Formula; Symmetry; System; lab value; Theory; Volume [Å3/atom]
Mg2GaVP4; I-4; -; -; PET-OMAD-S (machine-learned potential); 21.9
rock-salt TiC; Fm-3m; -; volume = 10.13 Å³/atom (diffraction); GGA-PBEsol; 9.9
altaite (PbTe); -; -; volume = 29.18 Å³/atom (diffraction); GGA-PBEsol; 33.4
InGa3N3Sb; P3m1; under biaxial strain of -2% in the (0001) plane; -; rev-vdW-DF2; 15.4